First-principles data

With DFT (PBE), we obtain for Co2NiSi6 (P-3m1, trigonal) (under uniaxial strain of +2.4% in the [0001] direction) a cell volume per atom of 13.2 A^3/atom. Calculations on rosiaite (PbSb2O6) (P = 3 GPa) with SevenNet-l3i5 (machine-learned potential) yield a cell volume per atom of 14.8 A^3/atom. In the lab, PbSb2O6 (P-31m) at ambient pressure shows a volume of 14.49 Å³/atom (diffraction).